| crystal | symmetry | case | lab value | theory | remark | result |
|---|---|---|---|---|---|---|
| hexagonal BaMgOS | P6₃mc, No. 186 | lattice fixed to that of BaCdOS | - | DFT (r2SCAN) | - | static ε_r 10.2 |
| orthorhombic NbMo₅PtAl | Pmm2, No. 25 | - | - | DFT (PBEsol) | - | B_0 253 GPa |
| trigonal VWN | P31m, No. 157 | - | - | HSEsol | - | calculated bandgap 0.00 eV |
| TaAu5 | C2/m | - | - | MS1 | - | DOS within ~0.2 eV of E_F 0.427 states/eV per atom |
| monoclinic RbKSb₂S₄ | C2, No. 5 | under biaxial strain of +1.6% in the (001) plane | - | hybrid DFT (HSE06) | - | longest Rb–neighbour distance in the first coordination sphere 3.416 angstrom; ε_zz (z normal to the (001) plane) -0.602 % |
| orthorhombic HfTiVN₃ | Imm2, No. 44 | - | - | DFT (PBEsol) | without LO-TO splitting | highest-frequency Γ mode without LO–TO splitting 608 cm^-1 |
| tetragonal plumbous oxide | I4/m, No. 87 | - | PbO (P4/nmm): volume = 19.68 Å³/atom (77 K, diffraction) | DFT (PBEsol) | - | cell volume per atom 22.6 Å³ per atom |
| InAl4P4As | R3m | - | - | AM05 | - | calculated bandgap 1.20 eV |
| cubic Mn₂CoGa | F4̄3m, No. 216 | under biaxial strain of +3.6% in the (001) plane, other dimensions fixed | - | DFT (r2SCAN) | - | lowest zone-centre optic mode frequency (negative when imaginary) 133.3 cm^-1 |
| cubic Ti₆In₂ON | Fm3̄m, No. 225 | - | - | WC | doubtful: the smearing may have much effect on the result | max. atomic spin moment m_s 0.000 Bohr magnetons |
| CdHgS2 | I-42d | - | - | r2SCAN+D4 | - | calculated min. direct gap 0.632 eV |
| β-mercury(II) sulfide | - | +2.4% [110]/[001] shear strain | - | DFT (r2SCAN) | - | lowest zone-centre optic mode frequency (negative when imaginary) 155.2 cm^-1 |
| tetragonal In₄SnS₃ | I4/mmm, No. 139 | lattice fixed to that of In₄GeS₃ | - | DFT (PBEsol) | - | lowest zone-centre optic mode frequency (negative when imaginary) 34.16 cm^-1 |
| monoclinic AgBrCl | P2₁/m, No. 11 | +2% [010] uniaxial strain | - | rVV10 | - | DOS within ~0.2 eV of E_F 0.698 states/eV per atom; energy relative to the unstrained structure 1.263 meV per atom; uniaxial stress (tension positive) 0.784 GPa |
| MgCd2Te3 | P3m1 | - | - | mBJ | - | calculated min. direct gap 2.046 eV |
| monoclinic HgSbP | Cm, No. 8 | -0.8% [010] uniaxial strain | - | rVV10 | - | cell volume per atom 29.3 Å³ per atom |
| orthorhombic BaCdSn | Imm2, No. 44 | - | - | DFT (PBEsol) | - | lowest zone-centre optic mode frequency (negative when imaginary) 58.38 cm^-1 |
| TlSe-type InGaTe₂ | - | under biaxial strain of -2% in the (110) plane | - | DFT (PBEsol) | - | energy relative to the unstrained structure 5.197 meV per atom; mean biaxial stress (tension positive) -1.520 GPa |
| tetragonal Al₂B₃N₅ | I4̄m2, No. 119 | under biaxial strain of +2% in the (100) plane | - | HSEsol | - | calculated bandgap 3.52 eV |
| rhombohedral In₂Ga₃P₃As₂ | R3m, No. 160 | - | - | PET-OMAD-S (machine-learned potential) | without LO-TO splitting | highest-frequency Γ mode without LO–TO splitting 354 cm^-1 |
| rhombohedral Zn₂SnSiO₆ | R3, No. 146 | under biaxial strain of +2.4% in the (112̄0) plane | - | DFT (PBEsol) | - | static ε_r 19.9 |
| rhombohedral NaLi₂Sb | R3m, No. 160 | - | - | PET-OMat-S (machine-learned potential) | - | cell volume per atom 25.4 Å³ per atom |
| hexagonal BaSnTeO₆ | P6̄c2, No. 188 | - | - | r2SCAN+D3(BJ)-ATM | - | electron band mass 0.47 m_e |
| orthorhombic Zn₂Cd₂SeTe₃ | Amm2, No. 38 | - | - | DFT (PBEsol) | - | hole effective mass (harmonic mean over directions) 0.139 m_e; Hill shear modulus 18.49 GPa; Young's modulus (Voigt–Reuss–Hill average) 49.12 GPa; Poisson's ratio (Voigt–Reuss–Hill average) 0.328; isotropic aggregate V_P 3.542 km/s |
| hexagonal tungsten monohydride | P6₃/mmc, No. 194 | - | - | DFT (LDA) | - | DOS within ~0.2 eV of E_F 0.328 states/eV per atom; average v_F 4.927 10⁵ m/s |
| ferroelectric lithium metatantalate | R3c, No. 161 | under biaxial strain of +4.5% in the (0001) plane, other dimensions fixed | unstrained LiTaO3 (R3c): band gap = 4.6 eV | DD-r2SCANH | - | calculated bandgap 5.74 eV |
| tetragonal Mg₃ZnS₄ | I4̄2m, No. 121 | - | - | r2SCAN+rVV10 | - | formation energy -1.52 eV atom⁻¹ |
| Ti3Fe2Zn | P4/mmm | at 2.5 GPa | - | DFT (PBEsol) | - | lowest zone-centre optic mode frequency (negative when imaginary) 94.03 cm^-1 |
| tetragonal MgZnTe₂ | P4̄m2, No. 115 | under biaxial strain of +1.5% in the (100) plane | - | DFT (PBEsol) | without LO-TO splitting | highest-frequency Γ mode without LO–TO splitting 270 cm^-1 |
| Ti4Co7Ni | P2/m | at 5 GPa | - | DFT (r2SCAN) | - | longest Ti–neighbour distance in the first coordination sphere 2.844 angstrom; volumetric change -2.104 % |
| tetragonal ZrPb₂CGe₂ | I4̄m2, No. 119 | - | - | SevenNet-0 (machine-learned potential) | doubtful: it relaxed to a cell whose proportions differ from the given one's by over 8% | cell volume per atom 25.6 Å³ per atom |
| tetragonal TiWCu | I4mm, No. 107 | - | - | DFT (r2SCAN) | - | DOS within ~0.2 eV of E_F 0.875 states/eV per atom; average v_F 3.146 10⁵ m/s; Drude plasma energy ħω_p averaged over directions 4.343 eV; unscreened plasma energy in the basal plane 4.534 eV; c-axis Drude plasma frequency 3.936 eV; orientation-averaged ρλ product 10.14 10⁻¹⁶ Ω m² |